DFT results

| Crystal | Space group | Case | Functional | Remark | Result | experiment |
|---|---|---|---|---|---|---|
| InGaSe3 | R3m, No. 160 | isolated sheet, 2L | PBE+D3(BJ) | doubtful | workfunction 6.1 eV | - |
| CdS | I4/mmm, No. 139 | +3% biaxial strain in the (001) plane | PBEsol | - | lattice constant a 3.937 Å; c-axis lattice parameter 5.290 Å | - |
| ZnTeO4(100) surface | Pnma, No. 62 | 9.7 Å thick film | revPBE | - | workfunction 5.5 eV | - |
| MgZnSiGeO6 | R3 | - | MACE-MPA-0 (machine-learned potential) | - | formation energy -2.3 eV atom⁻¹ | - |
| InGa2N3 | Cmc21 | (100) surface, 5.0 Å film | PBE | - | γ_surf 1.6 J m-2 | - |
| IrNiGeSi(110) surface | Pmm2, No. 25 | 9.1 Å thick film | r2SCAN | - | workfunction 4.9 eV | - |
| Cr2In | I4/mmm | (100) surface, 9.0 Å film | LDA | doubtful: it includes the strain energy of another functional's geometry | γ_surf 2.1 J m-2 | - |
| W3GeSi5 | Fmm2, No. 42 | - | PBE | - | average DOS within approximately ±0.4 eV of the Fermi level 0.164 states/eV per atom | - |
| Pd6ZnHg | P-6m2, No. 187 | - | PET-OMAD-S (machine-learned potential) | - | formation energy -0.2 eV atom⁻¹ | - |
| Pd3P2S8 | P-3m1, No. 164 | point defect Sn_P, 1 of 4 replaced | PBE+D3(BJ) | - | ΔE_sub 1.1 eV | - |
| V3BiSb | R-3m, No. 166 | - | PBEsol | - | average DOS within approximately ±0.4 eV of the Fermi level 0.935 states/eV per atom | - |
| rhombohedral GeSe | R3m | sheet, 3 layers | rSCAN | doubtful | workfunction 5.3 eV | GeSe (Pnma): work function 5.27 eV (photoemission) |
| Ni5AuZn6 | Pmmm | - | PBEsol | - | average DOS within approximately ±0.4 eV of the Fermi level 0.352 states/eV per atom | - |
| Ta2C | - | slab cut parallel to the (10-10) plane, thickness ≈ 8 Å, Ti substituted for the outermost Ta | PBEsol | - | workfunction 3.3 eV | - |
| LiBr | I4/mmm, No. 139 | point defect H_i^{0}, 32-atom simulation cell, +2% equibiaxial strain parallel to (001) | B3LYP | - | calculated E_LUMO − E_HOMO 3.166 eV; net magnetic moment of the simulation cell (spin only) 1 Bohr magnetons; largest local magnetic moment (spin contribution) 0.323 Bohr magnetons | - |
| Ga5AlAs6 | R3, No. 146 | - | PBEsol | - | lattice constant a 6.918 Å; c-axis lattice parameter 19.75 Å | - |
| BeZnSnGeP4(100) surface | I-4, No. 82 | 10.8 Å thick film | PBEsol | - | γ_surf 1.1 J m-2 | - |
| L12 Pd3Fe | Pm-3m | neutral Pd vacancy, 32-atom cell | r2SCAN | - | average DOS within approximately ±0.4 eV of the Fermi level 0.679 states/eV per atom; near-E_F spin polarization -41.20 %; net magnetic moment of the simulation cell (spin only) 34.39 Bohr magnetons; largest local magnetic moment (spin contribution) 3.529 Bohr magnetons | - |
| KNaSe | F-43m, No. 216 | - | r2SCAN | - | volume per atom 32 Å³/atom | KNaSe (Pnma): volume 28.00 Å³/atom (diffraction) |
| β-TaNO(001) surface | - | 5.2 Å thick film | PBE | - | average nearest-neighbor distance ⟨d_NN⟩ 1.928 Å; z_max − z_min of the slab's atomic positions 4.542 Å; minimum interatomic distance 1.909 Å | - |
| AuInSn2(110) surface | P4/mmm, No. 123 | 7.3 Å thick film | PBE | doubtful | average DOS within approximately ±0.2 eV of the Fermi level 0.510 states/eV per atom | - |
| MgAg2 | Cmcm, No. 63 | - | PW91 | - | average DOS within approximately ±0.2 eV of the Fermi level 0.324 states/eV per atom | - |
| BaS(11-20) surface | P63/mmc, No. 194 | 4.4 Å thick film | WC | doubtful: it includes the strain energy of another functional's geometry | γ_surf 0.6 J m-2 | - |
| TiV3O8 | C2/m, No. 12 | - | BLYP | - | average DOS within approximately ±0.4 eV of the Fermi level 0.489 states/eV per atom; near-E_F spin polarization 87.29 %; largest local magnetic moment (spin contribution) 0.976 Bohr magnetons | - |